DFT results

compound & space group & case & functional & remark & result & experiment \\
\hline
Ge2MgO4Zn & Pm, monoclinic & - & LDA & doubtful: it includes the strain energy of another functional's geometry & energy of mixing ΔE_mix (reference states: MgGeO2 and ZnGeO2, both in space group Pm) 13.67 meV/atom & - \\
ClI3Li4 & Pm-3m, cubic & - & PBE & - & volume 25.1 Å^3/atom & - \\
N4Si3 & - & thin (0001)-oriented layer, ca. 7 Å thick, outermost nitrogen exchanged for arsenic & PBEsol & - & EA 3.95 eV & - \\
IrO4Rh & Cmmm, orthorhombic & (100) slab, 12.8 Å thin film & PBE & - & near-Fermi-level density of states (DOS, window half-width ≈ 0.2 eV) 0.712 states/eV per atom & - \\
alpha-quartz O2Si & P3221, trigonal & - & Vashishta (force field) & - & volume 12.6 Å^3/atom & volume = 12.58 Å³/atom (diffraction) \\
Mo3Si & Fm-3m, cubic & Si-site Al, 1/8 substitution & PBE & - & near-Fermi-level density of states (DOS, window half-width ≈ 0.4 eV) 0.754 states/eV per atom & - \\
CoCu2Ti & P4mm, tetragonal & (110) slab, 8.6 Å thin film & PBEsol & - & vacuum work function 4.61 eV & - \\
Mn2Ru3 & Immm & (001) surface, 6.6 Å film & PBE & not the ground state & vacuum work function 4.25 eV & - \\
WMo2VS8 & Cm & neutral W-on-Mo antisite (site 1 of 2), 24-atom cell & GFN1-xTB (tight binding) & - & near-Fermi-level density of states (DOS, window half-width ≈ 0.4 eV) 0.419 states/eV per atom & - \\
Cd2HgMg2Se4Te & C2, monoclinic & (100) slab, 19.4 Å thin film & r²SCAN & doubtful: the cells may differ in a second way, such as a distortion that only some of them made, so their differences needn't come from the stated change & closest atom–atom distance 2.414 Å & - \\
rh-In2O3 & - & - & PBEsol & - & volume 12.8 Å^3/atom & volume = 12.61 Å³/atom (diffraction) \\
Ga5PAs2Sb2 & Imm2 & (100) surface, 4.2 Å film & BLYP & - & calculated direct band gap 1.561 eV & - \\
Cd2GaP4Ta & Pmm2, orthorhombic & neutral Ta on the Ga site, supercell of 32 atoms & PBEsol & - & average outward displacement of the defect's nearest neighbors 0.002 Å; maximum atomic displacement in the host lattice 0.082 Å & - \\
Cd3Se2Te & Cmc21, orthorhombic & (110) slab, 8.7 Å thin film & r²SCAN & - & surface energy per unit area 0.27 J m⁻² & - \\
HfZrSi2O8 & Pm & - & PBE & - & effective mass of electrons 1.94 m0 & - \\
InMg2Sn & Cmmm, orthorhombic & - & PET-OMat-S (machine-learned potential) & - & volume 23.8 Å^3/atom & - \\
HfO4Ti & I-4m2, tetragonal & (100) slab, 3.9 Å thin film & HSEsol & - & calculated E_gap 5.35 eV & HfO4Ti (orthorhombic, Pbcn): optical gap = 3.42 eV (film, as deposited, indirect allowed transition, XPS Hf:Ti 0.48:0.52, optical absorption) \\
C2TaV & P4/mmm, tetragonal & (110) slab, 6.5 Å thin film & PBEsol & - & near-Fermi-level density of states (DOS, window half-width ≈ 0.2 eV) 0.679 states/eV per atom & - \\
As3GaIn2 & I-4m2, tetragonal & (100) slab, 4.2 Å thin film & rev-vdW-DF2 & doubtful: it includes the strain energy of another functional's geometry & surface energy per unit area 0.53 J m⁻² & - \\
C5Si & P3m1, trigonal & neutral interstitial C, biaxial ε_∥ = +0.75% in (0001) ({111} in cubic indices), 54 atoms/cell & PBEsol & - & maximum atomic displacement in the host lattice 0.473 Å & - \\
CoNiTe4 & P-3m1, trigonal & (10-10) slab, 13.3 Å thin film & LDA & - & vacuum work function 5.09 eV & - \\
wurtzite AlAs & P63mc & (10-10) surface, 17.4 Å film & HSE06@PBE & - & calculated direct band gap 2.362 eV & bulk AlAs (zincblende, F-43m): smallest direct gap = 3.0 eV \\
Hf2O8SnZr & Cm, monoclinic & - & PBE & - & effective mass of electrons 0.69 m0 & - \\
NbS4W & P-6m2, hexagonal & neutral S-site vacancy (next to 3 Nb), relative to the pure elements, supercell of 24 atoms & LDA & doubtful: it includes the strain energy of another functional's geometry & ΔE_f 2.96 eV & - \\